Simulation summary

Li2Mn3S4 (I-42m) by r²SCAN (remark: the magnetic order is undecided) -> max. atomic moment 4.11 μ_B, μ0M 0.00 T, FM stabilisation energy against the most favourable competing order -356 meV per magnetic atom
MnZnGe (P-62m) by r²SCAN (remark: the magnetic order is undecided) -> max. atomic moment 4.07 μ_B, μ0M 0.36 T, magnitude of the spin polarization at the Fermi level 27 %, FM stabilisation energy against the most favourable competing order -134 meV per magnetic atom
Li6MoAs3 (C2/m) by r²SCAN -> max. atomic moment 0.85 μ_B, μ0M 0.00 T, magnitude of the spin polarization at the Fermi level 0.0 %
Ti5NiSb3 (P63/mcm) by r²SCAN (remark: the magnetic order is undecided) -> max. atomic moment 0.19 μ_B, μ0M 0.00 T, magnitude of the spin polarization at the Fermi level 0.0 %, FM stabilisation energy against the most favourable competing order 0.0 meV per magnetic atom
Y3Al (Pm-3m) by r²SCAN -> max. atomic moment 0.33 μ_B, μ0M 0.15 T, magnitude of the spin polarization at the Fermi level 35 %, FM stabilisation energy against the most favourable competing order 12.6 meV per magnetic atom
MgMn2Ni6 (Fmmm) by r²SCAN+rVV10 -> max. atomic moment 3.61 μ_B, μ0M 1.20 T, magnitude of the spin polarization at the Fermi level 51 %, FM stabilisation energy against the most favourable competing order 6 meV per magnetic atom
Mn2Cu (I4/mmm) by r²SCAN -> max. atomic moment 3.72 μ_B, μ0M 0.00 T, magnitude of the spin polarization at the Fermi level 0.0 %, FM stabilisation energy against the most favourable competing order -328 meV per magnetic atom
LiCo2S2 (P-4m2) by r²SCAN (remark: the magnetic order is undecided) -> max. atomic moment 2.22 μ_B, μ0M 0.00 T, magnitude of the spin polarization at the Fermi level 0.0 %, FM stabilisation energy against the most favourable competing order -3 meV per magnetic atom
NaEu2SbO6 (R3) by r²SCAN -> max. atomic moment 6.02 μ_B, μ0M 1.01 T, FM stabilisation energy against the most favourable competing order 4 meV per magnetic atom
Th2VS5 (C2/c) by r²SCAN -> max. atomic moment 2.27 μ_B, μ0M 0.00 T, FM stabilisation energy against the most favourable competing order -35 meV per magnetic atom
AlCrF5 (Immm) by r²SCAN+U+rVV10 (remark: the magnetic order is undecided) -> max. atomic moment 3.11 μ_B, μ0M 0.56 T, FM stabilisation energy against the most favourable competing order 0.0 meV per magnetic atom
YCo4B4 (P42/nmc) by r²SCAN (remark: the magnetic order is undecided) -> max. atomic moment 0.64 μ_B, μ0M 0.00 T, magnitude of the spin polarization at the Fermi level 0.0 %, FM stabilisation energy against the most favourable competing order -1 meV per magnetic atom
Fe2OF3 (P21) by r²SCAN+U -> max. atomic moment 3.81 μ_B, μ0M 0.00 T, FM stabilisation energy against the most favourable competing order -124 meV per magnetic atom
PbCu2Pd4O8 (I4/mmm) by r²SCAN -> max. atomic moment 0.56 μ_B, μ0M 0.00 T, FM stabilisation energy against the most favourable competing order -11 meV per magnetic atom
Li4OsO5 (I4/m) by r²SCAN -> max. atomic moment 0.74 μ_B, μ0M 0.00 T, FM stabilisation energy against the most favourable competing order -135 meV per magnetic atom
NaCrN2 (I-42d) by r²SCAN+rVV10 -> max. atomic moment 0.99 μ_B, μ0M 0.22 T, magnitude of the spin polarization at the Fermi level 100 %, FM stabilisation energy against the most favourable competing order 70 meV per magnetic atom
CeRhCu (Pnma) by r²SCAN (remark: the magnetic order is undecided) -> max. atomic moment 0.31 μ_B, μ0M 0.07 T, magnitude of the spin polarization at the Fermi level 33 %, FM stabilisation energy against the most favourable competing order 3 meV per magnetic atom
elpasolite Rb2NaNiF6 by r²SCAN+U -> max. atomic moment 2.23 μ_B, μ0M 0.24 T
BiCoO3 (R3) by r²SCAN -> max. atomic moment 2.72 μ_B, μ0M 0.40 T, FM stabilisation energy against the most favourable competing order 12 meV per magnetic atom [observed: BiCoO3 (tetragonal perovskite, P4mm): ordered moment 3.24 μB (for Co, 5 K, neutron powder diffraction)]
UAsP (P4/nmm) by r²SCAN+rVV10 -> max. atomic moment 1.76 μ_B, μ0M 0.00 T, magnitude of the spin polarization at the Fermi level 0.0 %, FM stabilisation energy against the most favourable competing order -6 meV per magnetic atom
Mn3Co3Ge2S (P-62m) by GGA-PBE -> max. atomic moment 2.93 μ_B, μ0M 1.08 T, magnitude of the spin polarization at the Fermi level 69 %, FM stabilisation energy against the most favourable competing order 34 meV per magnetic atom
Gd2Mg3Tl3 (Cmmm) by r²SCAN -> max. atomic moment 7.29 μ_B, μ0M 0.00 T, magnitude of the spin polarization at the Fermi level 0.0 %, FM stabilisation energy against the most favourable competing order -32 meV per magnetic atom
LiMnRuBr6 (P312) by r²SCAN+U+rVV10 -> max. atomic moment 4.56 μ_B, μ0M 0.00 T, FM stabilisation energy against the most favourable competing order -6.7 meV per magnetic atom
Fe2CoNi (Fm-3m) by GGA-PBE -> max. atomic moment 2.80 μ_B, μ0M 2.03 T, magnitude of the spin polarization at the Fermi level 82 %, FM stabilisation energy against the most favourable competing order 105 meV per magnetic atom
Sr3Os2Tc2O12 (Pm) by r²SCAN -> max. atomic moment 1.28 μ_B, μ0M 0.00 T
Li2MnSnS4 (Pc) by r²SCAN -> max. atomic moment 4.20 μ_B, μ0M 0.00 T, FM stabilisation energy against the most favourable competing order -6 meV per magnetic atom
Gd3PbN (Pm-3m) by r²SCAN -> max. atomic moment 7.01 μ_B, μ0M 0.00 T, magnitude of the spin polarization at the Fermi level 0.0 %, FM stabilisation energy against the most favourable competing order -1 meV per magnetic atom
Sr7V2O11 (I4/mmm) by r²SCAN+U (remark: the magnetic order is undecided) -> max. atomic moment 0.81 μ_B, μ0M 0.00 T, magnitude of the spin polarization at the Fermi level 0.0 %, FM stabilisation energy against the most favourable competing order 0.0 meV per magnetic atom
MnTcOBr4 (P2/m) by r²SCAN+U+rVV10 (remark: the magnetic order is undecided) -> max. atomic moment 4.56 μ_B, μ0M 0.28 T, magnitude of the spin polarization at the Fermi level 24 %, FM stabilisation energy against the most favourable competing order -1 meV per magnetic atom
Li3Co2Fe2O8 (C2/m) by r²SCAN -> max. atomic moment 3.85 μ_B, μ0M 0.26 T, FM stabilisation energy against the most favourable competing order -32 meV per magnetic atom
VMoO5 (Cc) by r²SCAN -> max. atomic moment 0.64 μ_B, μ0M 0.00 T, FM stabilisation energy against the most favourable competing order -7 meV per magnetic atom [observed: VMoO5 (P4/n): ordered moment 0.41 μB (for V, 2 K, neutron powder diffraction)]
MnSe (Cmcm) by GGA-PBE -> max. atomic moment 3.61 μ_B, μ0M 0.00 T, magnitude of the spin polarization at the Fermi level 0.0 %, FM stabilisation energy against the most favourable competing order -311 meV per magnetic atom